Calculated properties

PBEsol predicts that a cobalt dopant on a palladium site (next to 4 Pd, 3 Zn and 4 Zr) in trigonal Zr2Pd4ZnAl in P-3m1 (substitution level 1/16) has a density of states within about 0.4 eV of the Fermi energy of 0.579 states/eV per atom.
PBEsol gives trigonal Ti4CSb2P in P-3m1 a density of states within about 0.4 eV of the Fermi energy of 0.603 states/eV per atom.
r²SCAN+rVV10 gives a zinc dopant on a copper site in monoclinic CoAg2Cu in Cm (substitution level 1/9) a density of states within about 0.4 eV of the Fermi energy of 0.434 states/eV per atom, a spin polarisation in the vicinity of the Fermi level of -34.12 %, a total spin moment m_s of the cell of 17.11 μB and a largest local spin magnetic moment μ_spin of 2.043 μB.
r2SCAN predicts that MnFe4Co in P3m1 has a formation enthalpy of 0.58 eV/atom.
PET-MAD-S 1.6 (machine-learned potential) predicts that a zinc dopant on a mercury site in cubic Cd3HgS4 in P-43m (substitution level 1/4) has an energy of substitution of -1.54 eV.
r2SCAN predicts that a nanosheet of triclinic TiS2I2 in P-1 (1 ML) has an EA of 5.00 eV.
HSEsol predicts that the (100) surface of HfGe2BiO8 in I-4m2 (3.4 Å film) has a computed band gap of 0.00 eV.
LDA predicts that a nanosheet of rhombohedral Mg2SeI2 in R-3m (2L) has a computed smallest valence-to-conduction band gap at the same k-point of 2.831 eV.
HISS predicts that cubic Cs2RbFeF6 in Fm-3m has a computed energy separation between the highest filled and lowest empty states of 6.481 eV and a largest local spin magnetic moment μ_spin of 4.328 μB.
PBEsol predicts that a neutral Fe-on-Sr antisite in cubic perovskite SrFeO3 in Pm-3m (35-atom cell, from the pure elements) has a ΔE_f of 6.22 eV.
HSE06 predicts that a film, in (10-10) orientation, of Y3Rh2Au3 (thickness t ≈ 12 Å (ordered-cell indices), Pd substitution at the outermost Rh sites) has a computed band gap of 0.00 eV.
HSE03 predicts that a neutral tungsten-on-vanadium antisite defect in orthorhombic V2WSi6 in C222 (36-atom supercell) has a density of states within about 0.4 eV of the Fermi energy of 0.292 states/eV per atom.
LC-ωPBE predicts that a neutral gallium vacancy in tetragonal Ga2Al3N5 in I-4m2 (50-atom supercell) (remark: doubtful) has a computed maximum gap around the Fermi energy of 5.328 eV. When Ga2Al3N5 (alloy, P63mc) is measured, the band gap is 5.0 eV (film, 10 K, band-edge photoluminescence peak).
HSE06 gives the (100) surface plane of monoclinic Pd2Au8Al in C2/m (13.8 Å thick) a computed band gap of 0.00 eV.
vdW-DF2 predicts that W3Ge in Pm-3n has a density of states within about 0.4 eV of the Fermi energy of 0.479 states/eV per atom.
PBEsol+DMFT gives AlB2-type TiB2 in P6/mmm a largest lasting magnetic moment of any d shell in the paramagnetic regime of 0.044 μB and a maximum equal-time d-shell moment of 1.551 μB.
BEEF-vdW predicts that a nanosheet of monoclinic HfSTe in P2/m (4L) has an electron work function of 5.20 eV.
r²SCAN+rVV10 gives cubic Li2NiIn in F-43m a density of states within about 0.2 eV of the Fermi energy of 0.450 states/eV per atom and a mean Fermi velocity ⟨v_F⟩ of 7.050 10⁵ m/s.
LDA predicts that a film, in (010) orientation, of Hf2S3 (thickness t ≈ 11 Å) has a density of states within about 0.2 eV of the Fermi energy of 0.423 states/eV per atom.
PBEsol gives a neutral Zn vacancy in HfWZn4 in F-43m (24-atom cell) a density of states within about 0.4 eV of the Fermi energy of 0.707 states/eV per atom.
r2SCAN predicts that Ba4Ti3O10 in Fmm2 has an a of 5.700 angstrom, a unit-cell parameter b of 29.17 angstrom and a c-axis lattice parameter of 5.721 angstrom.
LDA gives a neutral carbon vacancy (site 2 of 2) in orthorhombic Y3MoC3 in Cmcm (28-atom supercell) a density of states within about 0.4 eV of the Fermi energy of 0.560 states/eV per atom.
r²SCAN+SOC predicts that a neutral silicon-on-tungsten antisite defect in rhombohedral WTi2Si2C5 in R3m (pure-element reservoirs, 40-atom supercell) has a ΔE_f of -0.87 eV.
r2SCAN gives a gallium dopant on a silicon site in tetragonal strontium oxyorthosilicate in P4/ncc (substitution level 1/4) a total spin moment m_s of the cell of 1 μB and a largest local spin magnetic moment μ_spin of 0.226 μB.
PBEsol predicts that perovskite rubidium trifluoromanganate in Pm-3m (remark: not the ground state) has a largest local spin magnetic moment μ_spin of 4.565 μB, a magnetocrystalline anisotropy K per atom (K > 0 for an easy axis) of 0.000 meV atom⁻¹, a MAE per unit volume (positive for easy-axis anisotropy) of 0.000 MJ/m³ and a μ_orb of the most magnetic element of 0.000 μB.
HSE06 predicts that the (010) surface plane of monoclinic In4GaPSb4 in Cm (8.9 Å thick) has an EA of 3.64 eV.
HSE06 gives the (110) surface plane of tetragonal HgZnSe2 in I-42d (10.4 Å thick) a surface formation energy of 0.25 J/m^2.
LDA gives a nanosheet of monoclinic BiSb2GaSe6 in Cm (3L) a computed smallest valence-to-conduction band gap at the same k-point of 0.586 eV.
r2SCAN predicts that a film, in (110) orientation, of MgZrZn2 (thickness ≈ 12 Å, Hf substituted for the outermost Mg) has a computed band gap of 0.00 eV.
PBEsol predicts that the (11-20) surface of CsCaInBr6 in P312 (10.8 Å film) has a surface formation energy of 0.15 J/m^2.
HSE06 predicts that the (10-10) surface plane of trigonal caesium hexachloroplumbate(IV) in P-3m1 (18.9 Å thick) has a valence band maximum below the vacuum level of 7.36 eV.
PET-OMAD-S (machine-learned potential) predicts that monoclinic Zr2Se3Te in C2/m (remark: doubtful: it includes the strain energy of another functional's geometry) has a formation enthalpy of -1.23 eV/atom.